First-principles data

* InGaN2 in P-4m2, at 15 GPa: DFT-HSE06 computed direct band gap 1.759 eV; vs experimental value: In0.5Ga0.5N (alloy, wurtzite, P63mc): band gap = 1.75 eV (film, 295 K, optical absorption)
* Ba2Fe2Rh2SbAs3 in C2, no. 5: DFT-PBEsol formation energy per atom -0.64 eV/atom
* Ir2Si3 in P63/mmc: OFR2 V/N 15.2 A^3/atom
* LiZn2GaS4 in I-42m, no. 121: AM05 V/N 19.6 A^3/atom